First-principles data

Ga3AlP4 (C2221), Si substituting for Ga (site 1 of 2), 1 in 12
functional: r²SCAN
calculated largest eigenvalue gap in the neighborhood of the Fermi level: 1.795 eV
calculated E_gap (HOMO-LUMO): 0.000 eV

hexagonal LiNbO2 (lithium niobite) (P63/mmc)
functional: B3PW91
calculated largest eigenvalue gap in the neighborhood of the Fermi level: 2.791 eV
calculated E_gap (HOMO-LUMO): 2.791 eV

CdI2-type nickel dioxide, Ta at the Ni position (Ta_Ni), site fraction 1/9
functional: HSE06+D3(BJ)
remark: doubtful: the run may have ended in a false, metastable or unconverged electronic or spin state
calculated largest eigenvalue gap in the neighborhood of the Fermi level: 2.311 eV

trigonal silver fulminate (AgNCO), Sb at the C position (Sb_C), site fraction 1/6
functional: B1WC
remark: doubtful: a hybrid seldom loses a moment, so this one has probably kept a false state from its start
calculated largest eigenvalue gap in the neighborhood of the Fermi level: 0.810 eV
calculated E_gap (HOMO-LUMO): 0.000 eV
net spin magnetisation per cell: 0.000 Bohr magnetons
max. atomic spin moment ms: 0.001 Bohr magnetons

rhombohedral RaB2PbO6 (R-3), neutral O interstitial (O_i), periodic cell with 40 atoms
functional: HSE06
calculated largest eigenvalue gap in the neighborhood of the Fermi level: 1.793 eV
calculated E_gap (HOMO-LUMO): 1.642 eV
net spin magnetisation per cell: 2 Bohr magnetons
max. atomic spin moment ms: 0.882 Bohr magnetons

orthorhombic SrCO3 (strontium carbonate) (Imm2), neutral vacancy on the O sublattice (V_O) (3-fold site), periodic cell with 30 atoms
functional: PBEsol
calculated largest eigenvalue gap in the neighborhood of the Fermi level: 3.220 eV
calculated E_gap (HOMO-LUMO): 3.220 eV

rhombohedral Pb3Sn2S2Se3 (R3m), Te at the S position (Te_S) (next to 6 Pb), site fraction 1/8
functional: HISS
calculated largest eigenvalue gap in the neighborhood of the Fermi level: 0.549 eV
calculated E_gap (HOMO-LUMO): 0.549 eV

Ba3NiO4 (R-3c), Co substituting for Ni, 1 in 4
functional: rMS-RPBEl
calculated largest eigenvalue gap in the neighborhood of the Fermi level: 1.085 eV
calculated E_gap (HOMO-LUMO): 0.000 eV

orthorhombic Al7P6As (Imm2)
functional: HSE06
calculated largest eigenvalue gap in the neighborhood of the Fermi level: 2.099 eV
calculated E_gap (HOMO-LUMO): 2.099 eV

rhombohedral Sn2Ge3SiN8 (R3m), neutral Sn-on-Ge antisite defect (Sn_Ge), periodic cell with 28 atoms
functional: TASK
calculated largest eigenvalue gap in the neighborhood of the Fermi level: 2.504 eV
calculated E_gap (HOMO-LUMO): 2.504 eV

monoclinic InAl4As3Sb2 (Cm)
functional: HLE16
calculated largest eigenvalue gap in the neighborhood of the Fermi level: 1.175 eV
calculated E_gap (HOMO-LUMO): 1.175 eV

low-pressure magnesium boron nitride, Cr at the B position (Cr_B), site fraction 1/8
functional: DSH
calculated largest eigenvalue gap in the neighborhood of the Fermi level: 2.134 eV
calculated E_gap (HOMO-LUMO): 2.134 eV
net spin magnetisation per cell: 3 Bohr magnetons

monoclinic AgInSe2O8 (C2/m)
functional: BEEF-vdW
calculated largest eigenvalue gap in the neighborhood of the Fermi level: 1.436 eV
calculated E_gap (HOMO-LUMO): 1.436 eV

rhombohedral TiP2S6 (R3), neutral Li interstitial (Li_i), periodic cell with 36 atoms
functional: r²SCAN+D3(BJ)
calculated largest eigenvalue gap in the neighborhood of the Fermi level: 1.122 eV
calculated E_gap (HOMO-LUMO): 0.110 eV

KLiZnO2 (C2/m), Al substituting for Zn, 1 in 6
functional: HSE06
calculated largest eigenvalue gap in the neighborhood of the Fermi level: 3.704 eV
calculated E_gap (HOMO-LUMO): 0.000 eV

orthorhombic Mg2SiO4 (magnesium orthosilicate) (Cmc21), Ru at the Mg position (Ru_Mg) (4-fold site), site fraction 1/12
functional: HSE06
calculated largest eigenvalue gap in the neighborhood of the Fermi level: 3.387 eV
calculated E_gap (HOMO-LUMO): 3.387 eV
lab value: undoped Mg2SiO4 (forsterite, Pnma): band gap = 7.8 eV

monoclinic As2Se3 (P21/c), Sb substituting for Se (site 2 of 3), 1 in 24
functional: HSE06+SOC
calculated largest eigenvalue gap in the neighborhood of the Fermi level: 1.081 eV
calculated E_gap (HOMO-LUMO): 1.081 eV
net spin magnetisation per cell: 0.978 Bohr magnetons
max. atomic spin moment ms: 0.485 Bohr magnetons
magnitude of the largest atomic orbital magnetic moment: 0.017 Bohr magnetons
lab value: undoped As2Se3 (monoclinic, P21/c): optical gap = 2.0 eV (single crystal, 10 K, direct-transition fit to absorption edge)

YTa3N6 (P21/m), P substituting for N (site 1 of 6), 4.17% P
functional: HSE06
calculated largest eigenvalue gap in the neighborhood of the Fermi level: 1.028 eV
calculated E_gap (HOMO-LUMO): 1.028 eV

rhombohedral Mg2RhBiO6 (R3)
functional: HSE06
calculated largest eigenvalue gap in the neighborhood of the Fermi level: 1.399 eV
calculated E_gap (HOMO-LUMO): 1.051 eV

monoclinic Rb2ThCl2I4 (C2/m), neutral vacancy on the Rb sublattice (V_Rb), periodic cell with 36 atoms
functional: HSE06
calculated largest eigenvalue gap in the neighborhood of the Fermi level: 4.132 eV
calculated E_gap (HOMO-LUMO): 0.000 eV

orthorhombic BaPbHf2O6 (Pmm2)
functional: LDA
calculated largest eigenvalue gap in the neighborhood of the Fermi level: 3.469 eV
calculated E_gap (HOMO-LUMO): 3.469 eV

rock-salt nickel oxide
functional: HSE06
remark: not the ground state
calculated largest eigenvalue gap in the neighborhood of the Fermi level: 3.074 eV
calculated E_gap (HOMO-LUMO): 3.074 eV
max. atomic spin moment ms: 1.759 Bohr magnetons
lab value: band gap = 4.0 eV (NaCl type, approximate experimental value), ordered moment = 2.2 μB (for Ni, 300 K, magnetic X-ray scattering)

Ba2AlNbO6 (P4/mmm), neutral O vacancy (next to 2 Al), 40-atom cell
functional: B3LYP
remark: doubtful: the moment doesn't fit the electron count, so bands are partly filled on this k-mesh
calculated largest eigenvalue gap in the neighborhood of the Fermi level: 1.787 eV
calculated E_gap (HOMO-LUMO): 0.000 eV
net spin magnetisation per cell: 1.5 Bohr magnetons
max. atomic spin moment ms: 0.211 Bohr magnetons

wurtz-stannite AgCd2GaS4, C at the S position (C_S) (site 1 of 3), site fraction 1/16
functional: evGW0@r²SCAN
remark: doubtful
calculated largest eigenvalue gap in the neighborhood of the Fermi level: 1.014 eV
lab value: undoped AgCd2GaS4 (Pmn21): band gap = 2.15 eV (300 K)

monoclinic Y4Sc2O9 (C2/m)
functional: HSE06
calculated largest eigenvalue gap in the neighborhood of the Fermi level: 5.594 eV
calculated E_gap (HOMO-LUMO): 5.594 eV

monoclinic Ga4P3As (Cc)
functional: PBEsol
calculated largest eigenvalue gap in the neighborhood of the Fermi level: 1.069 eV
calculated E_gap (HOMO-LUMO): 1.069 eV
lab value: GaP0.75As0.25 (alloy, F-43m): band gap = 2.12 eV (300 K, indirect, single-crystal epitaxial film, optical measurement)

tetragonal Ca2PdH4 (I4/mmm)
functional: HSE06
calculated largest eigenvalue gap in the neighborhood of the Fermi level: 0.621 eV
calculated E_gap (HOMO-LUMO): 0.621 eV

orthorhombic K2H2AlOF5 (Cmcm)
functional: r²SCAN+rVV10
calculated largest eigenvalue gap in the neighborhood of the Fermi level: 6.752 eV
calculated E_gap (HOMO-LUMO): 6.752 eV

tetragonal YScInN3 (P4/nmm)
functional: r²SCAN+D3(BJ)-ATM
calculated largest eigenvalue gap in the neighborhood of the Fermi level: 0.885 eV
calculated E_gap (HOMO-LUMO): 0.885 eV

orthorhombic In2TiO5 (indium titanate) (Cmcm), neutral Ti interstitial (Ti_i), periodic cell with 32 atoms
functional: DD-r²SCANH
calculated largest eigenvalue gap in the neighborhood of the Fermi level: 2.160 eV
calculated E_gap (HOMO-LUMO): 1.940 eV

chalcopyrite cadmium tin arsenide, Ru at the Cd position (Ru_Cd), site fraction 1/8
functional: Hartree-Fock
remark: doubtful
calculated largest eigenvalue gap in the neighborhood of the Fermi level: 2.720 eV
lab value: undoped CdSnAs2 (chalcopyrite, I-42d): band gap = 0.26 eV (298 K)

Mg5Zn3O8 (P2/m), Ag substituting for Mg (site 3 of 3), 1 in 10
functional: PBEsol
calculated largest eigenvalue gap in the neighborhood of the Fermi level: 1.243 eV
calculated E_gap (HOMO-LUMO): 0.000 eV